Calculated properties

calcite-type CMgO₃ (under uniaxial strain of -4.5% in the [1-100] direction, other dimensions fixed) was studied in GLLB-SC, where its computed direct band gap equals 8.781 eV.

Within DFT (PBEsol), MgCd3SeTe3 in Pmm2 (+2% uniaxial strain along [010]) (remark: without LO-TO splitting) is found to have a top zone-centre optical mode of 257 1/cm.

Within SevenNet-0 (machine-learned potential), BaNNbO₂ in P4mm is found to have a V/N of 15.0 A^3/atom.

Within DFT-LDA, Ti2Nb2Ru in R-3m (remark: doubtful: it includes the strain energy of another functional's geometry) is found to have a formation energy from the elements of -0.19 eV atom⁻¹.

Al₂S₄Sr in I422 was studied in DFT-LDA, where its formation energy from the elements equals -1.58 eV atom⁻¹.

Within HISS+SOC, HfMg₂Pt₄ScSr₂ in C222 is found to have a density of electronic states g(E) within roughly 0.2 eV on either side of the Fermi level of 0.387 states/eV per atom.

chalcopyrite-type CuN₂P (+2.4% uniaxial strain parallel to [001]) was studied in r2SCAN meta-GGA, where its strain averaged over the two transverse directions equals -0.896 %.

Within rSCAN, TiBiS2 in P-6m2 (on the lattice of TiBiSe2) is found to have a density of electronic states g(E) within roughly 0.2 eV on either side of the Fermi level of 0.311 states/eV per atom, a Fermi velocity averaged over the Fermi surface of 6.990 10⁵ m/s, an electron spin polarization in an energy window around EF of 28.92 % and a largest local magnetic moment (spin contribution) of 0.709 Bohr magnetons.

Ba2MgIn3 in Cm (at 2 GPa) was studied in r2SCAN meta-GGA, where its min. optical phonon freq. at Γ (imag. as negative) equals 61.19 1/cm.

Within r2SCAN meta-GGA, Hf3TiN3 in R3m is found to have a ρ_calc of 11.77 g/cm3, an average nearest-neighbor distance of 2.200 Å, a lattice constant a of 3.138 Å, a unit-cell parameter c of 31.04 Å and a ⟨d⟩ from the Ti site to its 6 NNs of 2.165 Å.

zinc-blende CoN was studied in TM, where its V/N equals 9.4 A^3/atom.

Nb3Hg in Pm-3n was studied in HISS, where its min. optical phonon freq. at Γ (imag. as negative) equals -42.89 1/cm.

Within HISS, CoTi₂ in I4/mmm (at 4 GPa) is found to have a V/N of 14.4 A^3/atom. As measured, CoTi2 (Fd-3m) at ambient pressure has a volume of 12.70 Å³/atom (diffraction).

Within DFT (PBEsol), RaSeSrTe in R3m is found to have a V/N of 37.2 A^3/atom.

CuInSb in P3m1 was studied in r2SCAN meta-GGA, where its (ρλ)_ab equals 10.04 10⁻¹⁶ Ω m² and its ρ × λ parallel to the c axis equals 9.094 10⁻¹⁶ Ω m².

Ag₂Al₃La in P6/mmm was studied in DFT (PBEsol), where its density of electronic states g(E) within roughly 0.2 eV on either side of the Fermi level equals 0.301 states/eV per atom, its Voigt–Reuss–Hill shear modulus equals 54.60 GPa, its VRH Young's modulus equals 136.9 GPa, its C11 equals 155.0 GPa, its C12 equals 55.13 GPa and its C13 equals 58.32 GPa.

Within r2SCAN meta-GGA, ordered Ta₀.₅Nb₀.₅Mo₂ in P-3m1 is found to have an intrinsic resistivity at 300 K of 4.9 μΩ cm.

Within HSE06 hybrid DFT, spinel GeMg₂O₄ is found to have a computed direct band gap of 5.211 eV. Experimentally, GeMg2O4 (spinel, Fd-3m) has an optical gap of 5.1 eV (film, spectroscopic ellipsometry).

Within DFT-LDA, AgMn₂Te₄Tl in I-42m is found to have a CBM effective mass of 0.58 m_0.

Within vdW-DF2, HgK₂Se₄Si in I-42m (remark: without LO-TO splitting) is found to have a top zone-centre optical mode of 344 1/cm.

Within r2SCAN meta-GGA, BaK₂Mo₂O₈ in R-3m (+2% uniaxial strain parallel to [1-100]) is found to have an E_strain of 0.826 meV atom⁻¹ and a uniaxial stress σ (positive in tension) of 0.777 GPa.

C₂HfZr₂ in C2/m was studied in DFT (PBEsol) (remark: doubtful: it relaxed to a cell whose proportions differ from the given one's by over 8%), where its density of electronic states g(E) within roughly 0.4 eV on either side of the Fermi level equals 0.440 states/eV per atom.

Within DFT-LDA, AlIr₄Si₂SnSr₄ in I4mm (remark: doubtful: it includes the strain energy of another functional's geometry) is found to have an alloy formation enthalpy from the P4mm parent compounds Sr₂Ir₂AlSi and Sr₂Ir₂SnSi of 1.818 meV atom⁻¹.

NaSrTlCl6 in P312 was studied in HISS, where its computed electronic band gap equals 3.99 eV.

Within HISS, GaGePt in F-43m is found to have a computed electronic band gap of 0.00 eV.

HfPt2Se3Te3 in P3m1 was studied in BEEF-vdW, where its V/N equals 26.5 A^3/atom.

BePb2Zn2Te5 in R3m was studied in PET-OMat-S (machine-learned potential), where its V/N equals 33.8 A^3/atom.

Within r2SCAN+SOC, Ag₂AlBaS₄ in I222 is found to have a formation energy from the elements of -1.13 eV atom⁻¹.

Hf3Au2 in I4/mmm was studied in PET-OMAD-S (machine-learned potential), where its Voigt–Reuss–Hill shear modulus equals 57.28 GPa, its VRH Young's modulus equals 149.3 GPa, its C11 equals 170.3 GPa, its C12 equals 116.2 GPa, its C13 equals 99.00 GPa and its C33 equals 169.3 GPa.

CaCd₃ in Pm-3m (fixed CaIn₃ cell) was studied in r2SCAN meta-GGA, where its density of electronic states g(E) within roughly 0.2 eV on either side of the Fermi level equals 0.522 states/eV per atom, its Fermi velocity averaged over the Fermi surface equals 8.606 10⁵ m/s, its orientationally averaged unscreened plasma frequency equals 7.432 eV and its ⟨ρλ⟩ (orientational average) equals 9.372 10⁻¹⁶ Ω m².

ScYZr in P3m1 was studied in DFT (PBEsol), where its density of electronic states g(E) within roughly 0.2 eV on either side of the Fermi level equals 1.375 states/eV per atom, its Fermi velocity averaged over the Fermi surface equals 2.353 10⁵ m/s, its Voigt–Reuss–Hill shear modulus equals 29.12 GPa, its VRH Young's modulus equals 74.95 GPa, its C11 equals 107.4 GPa and its C12 equals 42.40 GPa.

Cu₃Mo₂Ni in P-6m2 (fixed Mo₂Ru₃Ni cell) was studied in r2SCAN meta-GGA, where its min. optical phonon freq. at Γ (imag. as negative) equals 57.04 1/cm.